Simulation summary

formula  space group  case  theory  remark  calculated energy band gap [eV]  experiment
wurtzite InAs  P6_3mc, #186  under biaxial strain of +1.6% in the (10-10) plane  DFT (LDA)  -  0.0  InAs (wurtzite, P63mc): band gap = 0.44 eV (nanostructure, 300 K, polarized photocurrent spectroscopy)
Mo16AgAu  C2/m  +0.8% uniaxial strain along [100]  HSE12  -  0.0  -
Bi4As2Te3  P-3m1, #164  -  MS2  -  0.2  -
GaSF  P3m1  at 0.5 GPa  QSGW  -  6.2  -
In5AlP6  Pm  -  hybrid DFT (HSE06)  -  1.7  -
COSe  R3m  at 4 GPa  rVV10  -  3.0  -
Sn3SeTe2  P-3m1, #164  -  rev-vdW-DF2  -  0.0  -
N  P2_1, #4  at 2 gigapascals  rev-vdW-DF2  -  6.5  N2 (Pa-3): optical gap = 8.5 eV (film, 6 K, VUV absorption)
GaPd2Ti2Sb  Ama2, #40  at 10 gigapascals  DFT-PBEsol  -  0.6  -
SnNi2La2SiAs2  P4mm, #99  -  DFT-PBEsol  -  0.0  -
MoMg2O5  Cmcm, #63  -  hybrid DFT (HSE06)  -  3.1  -
MoMnSc2O6  R3, #146  -  hybrid DFT (HSE06)  doubtful: the run may have ended in a false, metastable or unconverged electronic or spin state  0.0  -